Calculated properties

Compound & Symmetry & System & measured & Functional & Result \\
\hline
Ga2Al2As2PSb & P2 & - & - & r2SCAN & lowest optical phonon at the zone centre (negative if imaginary) 76.76 cm⁻¹ \\
indium aluminum antimonide (InAl$_3$Sb$_4$) & P$\bar{4}$3m & at 1 GPa & - & PBEsol & lowest optical phonon at the zone centre (negative if imaginary) 43.92 cm⁻¹; mean lattice thermal conductivity at 300 K 15.69 W/(m K); mean lattice thermal conductivity at 300 K with a single isotope of each element 15.81 W/(m K) \\
Au2Zn & I4/mmm & - & - & r2SCAN & lowest optical phonon at the zone centre (negative if imaginary) 60.33 cm⁻¹ \\
AlSiS$_3$ & P$\bar{3}$1m & on the lattice of InSiS3 & - & HSE06+D3 & lowest optical phonon at the zone centre (negative if imaginary) 130.8 cm⁻¹ \\
calcium gold zinc silicide (CaAuZn$_2$Si) & I4mm & - & - & HSE12s & lowest optical phonon at the zone centre (negative if imaginary) 89.91 cm⁻¹ \\
BeZnSe2 & Pna21 & at 3 GPa & - & r2SCAN & lowest optical phonon at the zone centre (negative if imaginary) 68.21 cm⁻¹; mean electronic relative permittivity 5.991; long-wavelength refractive index (mean over directions) 2.448 \\
tantalum tungsten nitride (Ta$_2$WN$_3$) & P$\bar{6}$2c & on the lattice of Ta2NbN3 & - & PET-OMat-S (machine-learned potential) & lowest optical phonon at the zone centre (negative if imaginary) 131.3 cm⁻¹ \\
Sc$_2$Ni$_2$Pb intermetallic & Immm & - & - & HSE06 & lowest optical phonon at the zone centre (negative if imaginary) 61.75 cm⁻¹ \\
lanthanum iron aluminum carbide (La$_2$Fe$_2$Al$_2$C) & C2/m & +0.8% biaxial strain in the (001) plane & - & HSE06 & lowest optical phonon at the zone centre (negative if imaginary) 107.4 cm⁻¹ \\
Au$_7$Cu intermetallic & Fm$\bar{3}$m & - & - & PBEsol & lowest optical phonon at the zone centre (negative if imaginary) 40.04 cm⁻¹ \\
VMgAsO$_2$F$_8$ & Cm & - & - & PET-OMat-S+D3(BJ) (machine-learned potential) & lowest optical phonon at the zone centre (negative if imaginary) 40.44 cm⁻¹ \\
wurtzite boron phosphide & - & -0.8% uniaxial strain along [0001] & unstrained BP (F-43m): thermal conductivity = 350 W/(m K) (300 K), thermal conductivity = 490 W/(m K); unstrained BP (zincblende, F-43m): thermal conductivity = 4.6 W/(cm K) & PBEsol & lowest optical phonon at the zone centre (negative if imaginary) 207.0 cm⁻¹; mean lattice thermal conductivity at 300 K 467.3 W/(m K); lattice thermal conductivity across the c axis at 300 K 493.8 W/(m K); lattice thermal conductivity along the c axis at 300 K 414.4 W/(m K); mean lattice thermal conductivity at 300 K with a single isotope of each element 511.3 W/(m K) \\
Ta$_2$W intermetallic & I4/mmm & - & - & r2SCAN & lowest optical phonon at the zone centre (negative if imaginary) 145.7 cm⁻¹ \\
titanium copper sulfide (TiCu$_3$S$_4$) & P$\bar{4}$3m & - & - & HSE06 & lowest optical phonon at the zone centre (negative if imaginary) 70.54 cm⁻¹ \\
In4Sb3P & Cm & +1% uniaxial strain along [001] & - & SevenNet-l3i5 (machine-learned potential) & lowest optical phonon at the zone centre (negative if imaginary) 32.45 cm⁻¹ \\
SiGe$_5$ & P6$_3$mc & - & - & PBEsol & lowest optical phonon at the zone centre (negative if imaginary) 39.36 cm⁻¹; mean lattice thermal conductivity at 300 K 35.89 W/(m K); lattice thermal conductivity across the c axis at 300 K 41.62 W/(m K); lattice thermal conductivity along the c axis at 300 K 24.44 W/(m K); mean lattice thermal conductivity at 300 K with a single isotope of each element 40.49 W/(m K) \\